Computed values

At the r2SCAN level, Sc4B3C4 [Cmmm] shows an atomic volume of 11.3 Å³ per atom.
At the r2SCAN level, Au3Y [Pm-3n] shows an atomic volume of 20.0 Å³ per atom.
According to r2SCAN, NaCuHfTe2S [Cmcm] has an atomic volume of 24.2 Å³ per atom.
According to r2SCAN, GaCuLa4 [P21/m] has an atomic volume of 28.8 Å³ per atom.
According to r2SCAN, Ba3Zn2Ga2 [C2/m] has an atomic volume of 32.4 Å³ per atom.
According to r2SCAN, Ba3CaBi2O9 [Immm] has an atomic volume of 15.8 Å³ per atom.
According to r2SCAN, Pt6Ni5P [Immm] has an atomic volume of 13.3 Å³ per atom.
According to r2SCAN, AuMn4GeC2 [P-6m2] has an atomic volume of 11.7 Å³ per atom.
According to r2SCAN, RhUSi [Pnma] has an atomic volume of 18.1 Å³ per atom.
At the r2SCAN level, Ga2Pd2MgCa [P-3m1] shows an atomic volume of 19.1 Å³ per atom.
At the r2SCAN+rVV10 level, TiPu2Tl2S6 [C2/m] shows an atomic volume of 26.3 Å³ per atom.
At the r2SCAN+U level, NaMgTiCl6 [C2/c] shows an atomic volume of 23.8 Å³ per atom.
According to r2SCAN, Zr4IrPd3 [Pm] has an atomic volume of 18.9 Å³ per atom.
At the r2SCAN level, Ti4C3As [P63/mmc] shows an atomic volume of 11.7 Å³ per atom.
According to r2SCAN, InAg5Ca [I-4m2] has an atomic volume of 20.2 Å³ per atom.
According to r2SCAN, AlMg15 [P-6m2] has an atomic volume of 22.1 Å³ per atom.
At the r2SCAN level, BiK5O5 [C2] shows an atomic volume of 19.8 Å³ per atom.
According to r2SCAN, La2Ru2Zn3 [C2/m] has an atomic volume of 20.1 Å³ per atom.
At the r2SCAN+rVV10 level, RbBr·H2O [Pmma] shows an atomic volume of 22.4 Å³ per atom.
According to r2SCAN, InZnMgSc [Pmmm] has an atomic volume of 20.0 Å³ per atom.
According to r2SCAN, InZrPt2 [P63/mmc] has an atomic volume of 18.7 Å³ per atom.
According to r2SCAN, Sn6InSr2 [Immm] has an atomic volume of 31.5 Å³ per atom.
At the r2SCAN level, AcPO [Cmcm] shows an atomic volume of 20.9 Å³ per atom.
At the r2SCAN level, CuLi2O2F [C2/m] shows an atomic volume of 9.0 Å³ per atom.
At the r2SCAN level, LiNpSeS [R3m] shows an atomic volume of 23.2 Å³ per atom.
At the r2SCAN+rVV10 level, Hg2K2Te2S [C2/m] shows an atomic volume of 32.8 Å³ per atom.
According to r2SCAN+U, NiAg2NaCl6 [P1] has an atomic volume of 22.4 Å³ per atom.
As measured, NaBrO3 (P213) has a volume of 15.09 Å³/atom (diffraction). According to r2SCAN, NaBrO3 [P213] has an atomic volume of 14.8 Å³ per atom.
At the r2SCAN level, URb2Te3O12 [R-3m] shows an atomic volume of 16.4 Å³ per atom.
At the r2SCAN+rVV10 level, GdThTe4 [Imm2] shows an atomic volume of 31.6 Å³ per atom.
According to r2SCAN, Ir3MgLa2As4 [P-4m2] has an atomic volume of 19.4 Å³ per atom.
According to r2SCAN+rVV10, SnY6Te3Se2 [C2/m] has an atomic volume of 27.4 Å³ per atom.